Computed values

Calculations on ZrTiNiSi3 in #38 with r2SCAN-L yield a formation energy of -0.46 eV per atom.
With PET-OMat-S (machine-learned potential), we obtain for CuAg in #191 a bulk elastic modulus of 88 GPa.
With r²SCAN, we obtain for SrLiAuGeS2Se2 in #1 a bulk elastic modulus of 34 GPa.
With PBEsol, we obtain for LaAuGa2 in #166 (under biaxial strain of +3% in the (0001) plane) an average DOS within approximately ±0.2 eV of the Fermi level of 0.447 states/eV per atom, a mean magnitude of the group velocity on the Fermi surface of 5.202 10⁵ m/s, a strain energy E_s of 18.52 meV atom⁻¹ and an average in-plane stress (tensile positive) of 4.420 GPa.
Calculations on PbAg2SiSTe3 in Cm with BEEF-vdW yield a computed minimum vertical band gap of 1.132 eV.
Calculations on GaSb in #166 with PBEsol yield an average DOS within approximately ±0.2 eV of the Fermi level of 0.046 states/eV per atom and an E − E_ZB of 74.63 meV atom⁻¹.
Calculations on β-cristobalite SiO2 in #122 (under biaxial strain of +1.5% in the (100) plane) with PBEsol yield a volume per atom of 15.7 Å^3/atom. Experiment gives unstrained SiO2 (P3221) a volume of 12.56 Å³/atom (diffraction).
Calculations on TiAg3 in #194 with r²SCAN yield an average DOS within approximately ±0.4 eV of the Fermi level of 0.810 states/eV per atom, a spin polarisation near the Fermi level of 37.33 % and a largest single-site spin moment (m_max) of 1.248 μ_B.
Calculations on Au2In2Sb in #164 (uniaxially strained by -4.5% along [11-20], zero transverse strain) with HSE06 (remark: without LO-TO splitting) yield a highest Γ-point phonon frequency of 150 cm-1.
With rVV10, we obtain for AlGaSeS in #6 an electron effective mass m* of 0.19 m0.
Calculations on CIN in #160 (at p = 4 GPa) with HSE06+D3 yield a volume per atom of 20.7 Å^3/atom.
Calculations on YBr3 in #12 with MACE-MPA-0+D3(BJ) (machine-learned potential) yield a max. Γ phonon freq. (computed cell) of 217.5 cm-1.
With PBEsol+DMFT, we obtain for PbCr2O6 in #162 a largest persistent d-electron local moment in the paramagnet of 1.071 μ_B, a max. d-shell μ_inst of 1.978 μ_B and a quasiparticle mass enhancement of 2.302.
With r²SCAN, we obtain for MgHfN2 in #141 (+3.6% [100] uniaxial strain) a strain energy E_s of 14.89 meV atom⁻¹ and a tension-positive uniaxial stress of 11.51 GPa.
With LDA, we obtain for Cr2NiPtN in #123 (remark: doubtful: it includes the strain energy of another functional's geometry) an energy relative to the composition-weighted average of Ni3PtN and Cr3PtN in their Pm-3m forms of 121.0 meV atom⁻¹.
Calculations on Pb4Hg2Se2TeS3 in #5 with r²SCAN yield an electron effective mass m* of 0.38 m0.